Simulation summary

1. Hg3Zn5S7Se in P3m1, neutral vacancy on the Hg sublattice (site 3 of 3), 48-atom supercell, elemental reference states: PBEsol formation energy E_f 2.01 eV
2. tantalum tungsten telluride Ta4WTe10 in Cm, Bi incorporated on the Te sublattice (site 5 of 10), 1 out of 30: r2SCAN+rVV10 lattice constant a 6.326 angstrom, cell length b 3.643 angstrom, c 35.11 angstrom, average bond length at the dopant site (3 nearest neighbors) 2.974 angstrom, ΔV/V (per-atom volumes) -0.187 %
3. zirconium tin sulfide ZrSn3S8 in Cm: r2SCAN+D3(BJ) average distance between Sn and its 6 nearest neighbours 2.570 angstrom, average distance between Zr and its 6 nearest neighbours 2.574 angstrom
4. BaAgGa6 in P4/mmm, neutral Ag vacancy, 32-atom cell: PBEsol (remark: doubtful: the average over energy may be far from the value at the Fermi level itself, and can even change the other way) density of states within about 0.4 eV of the Fermi energy 0.304 states/eV per atom
5. CaAg2ZnF8 in C2/m: r2SCAN+SOC (remark: doubtful: it includes the strain energy of another functional's geometry) formation enthalpy -2.28 eV/atom
6. chalcopyrite magnesium silicon diphosphide in I-42d: r2SCAN+rVV10 calculated largest energy gap near the Fermi level 1.566 eV, calculated HOMO-LUMO energy gap ΔE_HL 1.566 eV; vs experiment: band gap = 2.2 eV
7. intermetallic Mg3Y3PdGa2 in P31m, neutral Ga-on-Mg antisite, 27-atom supercell, elemental reference states: r2SCAN formation energy E_f -0.68 eV
8. intermetallic Ti3TaSn2 in P-3m1: r2SCAN+SOC density of states within about 0.2 eV of the Fermi energy 0.715 states/eV per atom
9. Sr2CaAg2Al7 in C2/m, neutral Al vacancy (site 1 of 3), 36-atom cell, from the pure elements: SevenNet-0 (machine-learned potential) formation energy E_f 1.01 eV
10. RhPd4 in R-3m, (10-11) surface, 7.1 Å film: PET-OMat-S (machine-learned potential) E_surf 1.58 J/m^2
11. In5Ga3Se5S3 in Cm: rev-vdW-DF2 calculated largest energy gap near the Fermi level 0.435 eV, calculated HOMO-LUMO energy gap ΔE_HL 0.435 eV
12. lanthanum tin iodide La2SnI2 in P-3m1: PET-OMat-S+D3(BJ) (machine-learned potential) bulk modulus B_0 21 GPa
13. Rb2PBr5, (100)-cut slab, thickness t ≈ 12 Å (ordered-cell indices), I substitution at the outermost Br sites: HLE17 electron affinity χ 4.73 eV
14. Hf4O in C2/c, W substituting for Hf (14-fold site), 1 in 24: r2SCAN lattice constant a 6.408 angstrom, cell length b 11.12 angstrom, c 5.054 angstrom, ΔV/V (per-atom volumes) -1.281 %
15. HgZnC4N4Se4 in I-4, B incorporated on the C sublattice, 1 out of 8: r2SCAN net spin magnetization integrated over the cell 1 Bohr magnetons, max. atomic spin moment m_s 0.294 Bohr magnetons
16. intermetallic LaSc2Ni in P4/mmm, (110) face, 4.6 Å thick layer: HSE06 density of states within about 0.2 eV of the Fermi energy 0.805 states/eV per atom
17. intermetallic CaZnSn in F-43m, (110) face, 7.0 Å thick layer: PBEsol calculated electronic band gap 0.00 eV
18. thallium indium iodide Tl3In2I5 in C2/m: PBEsol Debye temperature (elastic) 106.5 K
19. intermetallic Fe5Pb in P2/m: PBEsol density of states within about 0.4 eV of the Fermi energy 0.886 states/eV per atom, spin polarization near the Fermi level -16.92 %, max. atomic spin moment m_s 2.539 Bohr magnetons
20. intermetallic Mg6ZnGa in Amm2: BLYP density of states within about 0.4 eV of the Fermi energy 0.378 states/eV per atom
21. intermetallic PdPtCuAl in Fmmm: PET-OMAD-S (machine-learned potential) VRH shear modulus G 69.37 GPa, isotropic Young's modulus in the Voigt–Reuss–Hill (VRH) scheme 185.0 GPa, maximum phonon frequency at Γ (simulation cell) 347.6 1/cm, ΔH_mix relative to Pt2CuAl (Pmmm) and Pd2CuAl (Pmmm) -14.48 meV per atom, Poisson's ratio (Voigt–Reuss–Hill average) 0.333, longitudinal sound speed in the polycrystalline material 4.797 km/s
22. AgAlSe2O8 in C2/m, In incorporated on the Al sublattice, 1 out of 4: DD-RSH-CAM calculated largest energy gap near the Fermi level 6.088 eV, calculated HOMO-LUMO energy gap ΔE_HL 6.088 eV
23. intermetallic LaAuIn, (001)-cut slab, thickness ≈ 12 Å, indices referred to the ordered cell: PBEsol+D4 work function φ 3.09 eV
24. intermetallic Mg2Y3Au3Zn in Amm2, (010) face, 19.5 Å thick layer: r2SCAN E_surf 1.36 J/m^2